Calculated properties

Compound  Space group  System  lab value  Functional  Remark  Volume [A^3/atom]
trigonal PbSiSb2  P3m1  -  -  PET-MAD-S 1.6 (machine-learned potential)  -  34.7
BeGeP2  I-42d  -  -  SCAN  -  17.5
rhombohedral CdPTe3  R-3  -  -  rev-vdW-DF2  -  30.2
monoclinic Cu2CdMgO4  Pm  Pm-type order, 62% pairs of dissimilar atoms  -  DFT-PBEsol  -  12.2
hexagonal Pt2Si  P-62m  -3% [1-100] uniaxial strain  unstrained Pt2Si (I4/mmm): volume = 15.49 Å³/atom (diffraction)  MACE-MPA-0 (machine-learned potential)  -  14.9
delafossite InCuO2  -  -  volume = 13.60 Å³/atom (diffraction)  DFT (r2SCAN)  -  13.7
cubic Sb  Pm-3m  external pressure of 0.5 GPa  Sb (Pm-3m) at ambient pressure: volume = 31.55 Å³/atom (diffraction)  DFT (LDA)  -  27.9
TiAl2  P-3m1  -  TiAl2 (Cmmm): volume = 16.09 Å³/atom (diffraction)  DFT-PBE  -  16.7
rutile WO2  P42/mnm  -  WO2 (P21/c): volume = 11.09 Å³/atom (diffraction)  DFT-PBEsol  -  10.9
orthorhombic TiSiO4  Cmmm  -2.25% biaxial strain parallel to (010)  -  PET-OMat-S (machine-learned potential)  -  9.0
cubic Fe3O4  Fd-3m  +0.8% biaxial strain parallel to (110)  unstrained Fe3O4 (Fd-3m): volume = 10.50 Å³/atom (diffraction)  PET-OMat-S (machine-learned potential)  not the ground state  11.5
L12 ZrRh3  Pm-3m  -  volume = 14.68 Å³/atom (diffraction)  SevenNet-0 (machine-learned potential)  -  15.7
orthorhombic Ta4CN3  Cmmm  -  -  DFT-PBE  -  10.9
hexagonal Sr  P63/mmc  -  Sr (Fm-3m): volume = 56.32 Å³/atom (diffraction)  DFT-PBE  -  57.1
monoclinic AlSc2N3  C2/m  -  -  DFT-PBEsol  -  10.3
orthorhombic Nb2CrRbO7  Pmc21  -  -  PBE+U  -  14.2